First-principles data

1. La2ScAlO6 (P4/mmm): LDA E_form -3.69 eV per atom
2. tetragonal Sr2PbRuO6 (I4/m): PBEsol (remark: doubtful: it includes the strain energy of another functional's geometry) E_form -1.81 eV per atom
3. orthorhombic ZnSiN2, under +4.5% shear between [010] and [001]: HSE06@PBE computed minimum direct band gap 4.895 eV
4. tetragonal YSi2VO8 (I-4m2): PBE crystal density 4.112 g/cm³, mean nearest-neighbour (NN) spacing 1.724 angstrom, cell length a 6.650 angstrom, c-axis lattice parameter 5.917 angstrom, average of the 8 shortest interatomic distances from the Y site 2.279 angstrom
5. monoclinic PtCu3Sn4 (P2/m): PBEsol cell length a 5.140 angstrom, unit-cell parameter b 4.143 angstrom, c-axis lattice parameter 7.056 angstrom, crystal density 9.511 g/cm³, mean nearest-neighbour (NN) spacing 2.619 angstrom, β (conventional cell) 90.16 degrees
6. hexagonal NbWO4 (P-6m2): PBE+D3(BJ) DOS within ~0.2 eV of EF 0.436 states/eV per atom
7. tetragonal K2PtBr4 (P4/mmm), +2.4% (001) biaxial strain: r²SCAN (remark: doubtful) mh* (harmonic average over directions) 3.913 m_0
8. cubic Y4Sb2Te3 (P-43m): r²SCAN V/N 41.1 Å3/atom
9. orthorhombic TiSi2O6 (C222), +1.5% (001) biaxial strain: r²SCAN (remark: doubtful) effective mass of electrons 2.94 m_0
10. trigonal Cu2GaScO4 (P-3m1): MACE-MPA-0 (machine-learned potential) c44 25.56 GPa
11. monoclinic VP2O7 (P21/c), (001) in-plane biaxial strain of -2.4%, no out-of-plane cell relaxation: PBEsol magnetic moment per atom 0.10 Bohr magnetons per atom
12. SnSe2, sheet, +6% biaxial strain in its plane: PBE mh* (harmonic average over directions) 1.789 m_0, energy difference ΔE with respect to the unstrained lattice 62.06 meV/atom, mean in-plane stress (σxx + σyy)/2 (negative in compression) 3.277 N/m
13. monoclinic Ga6P3As2Sb (Cm), +1% (010) biaxial strain: r²SCAN computed energy band gap 0.59 eV
14. gamma-TiAl (P4/mmm): SCAN (remark: doubtful: it includes the strain energy of another functional's geometry) structural energy difference relative to the P-6m2 form -158.5 meV/atom
15. rhombohedral NiO (R-3m): PBEsol bulk modulus 224 GPa; vs experiment: bulk modulus = 173.3 GPa (trigonal, single crystal, 296 K, adiabatic, Hill average, ultrasonic pulse)
16. trigonal RuCoNiSi6 (P3m1), +2% strain applied along the [11-20] axis: PBE DOS within ~0.2 eV of EF 0.374 states/eV per atom, energy difference ΔE with respect to the unstrained lattice 2.380 meV/atom, uniaxial stress σ (positive in tension) 2.947 GPa
17. monoclinic CrPtS4 (P2/m), -0.75% strain applied along the [001] axis: rev-vdW-DF2 cell length a 5.019 angstrom, unit-cell parameter b 3.505 angstrom, c-axis lattice parameter 5.948 angstrom, crystal density 5.958 g/cm³, mean nearest-neighbour (NN) spacing 2.367 angstrom, shortest bond length from S to its first coordination sphere 2.355 angstrom
18. monoclinic LaTaO4: SevenNet-0 (machine-learned potential) V/N 14.0 Å3/atom; vs experiment: volume = 13.58 Å³/atom (diffraction)
19. monoclinic Cd2Zn8S8TeSe (Pm), -1.5% strain applied along the [100] axis: HSE06@PBE computed energy band gap 1.63 eV
20. trigonal Ge2As2Te5 (P-3m1), +1.6% (0001) biaxial strain: rSCAN (remark: doubtful: the gap is so narrow that the bands may be inverted) effective mass of electrons 0.07 m_0
21. CdMnTe2 (I-42d), at 1.5 GPa: PET-OMat-S (machine-learned potential) V/N 32.7 Å3/atom
22. Ti2TaNbRu4 (P4/mmm), +1% uniaxial strain along [110]: r²SCAN cell length a 4.420 angstrom, c-axis lattice parameter 6.216 angstrom, crystal density 10.58 g/cm³, mean nearest-neighbour (NN) spacing 2.699 angstrom, shortest bond length from Ti to its first coordination sphere 2.695 angstrom, d_max from Ti to its first coordination shell 2.708 angstrom
23. tetragonal GeO2 (I41/amd): SevenNet-0+D3(BJ) (machine-learned potential) V/N 10.6 Å3/atom; vs experiment: GeO2 (P42/mnm): volume = 9.26 Å³/atom (diffraction)
24. cubic CoFe (Pm-3m): PBEsol (remark: doubtful) DOS within ~0.2 eV of EF 3.310 states/eV per atom, avg. Fermi velocity vF 1.642 10⁵ m/s
25. tetragonal LaY3Mn4Si4 (P4mm): PBE magnetic moment per atom 0.00 Bohr magnetons per atom
26. CrMoN2 (R-3m): MACE-MPA-0 (machine-learned potential) (remark: not the ground state; doubtful: it relaxed to a cell whose proportions differ from the given one's by over 8%; without LO-TO splitting) highest optical phonon frequency at Γ 486 1/cm
27. rhombohedral MgSnN2 (R3m): PBE+D3 Voigt–Reuss–Hill shear modulus 48.66 GPa, Hill-averaged Young's modulus 127.1 GPa, c11 197.4 GPa, c12 80.04 GPa, c13 51.65 GPa, c33 220.5 GPa
28. rhombohedral InGaO3 (R-3): PBEsol effective mass of electrons 0.18 m_0
29. half-Heusler TiPtSn, +3% (001) biaxial strain: r²SCAN energy difference ΔE with respect to the unstrained lattice 21.47 meV/atom, average in-plane stress (σxx + σyy)/2 (tensile > 0) 5.969 GPa
30. cubic SrCaTi2O6 (Fm-3m): PBEsol E_form -3.23 eV per atom
31. SrV2CrO7 (Pmmn): PBE+U V/N 14.4 Å3/atom
32. tetragonal YNbO4 (P-4m2), pressure: 4 GPa: PBE V/N 11.4 Å3/atom; vs experiment: YNbO4 (C2/c) at ambient pressure: volume = 12.22 Å³/atom (diffraction)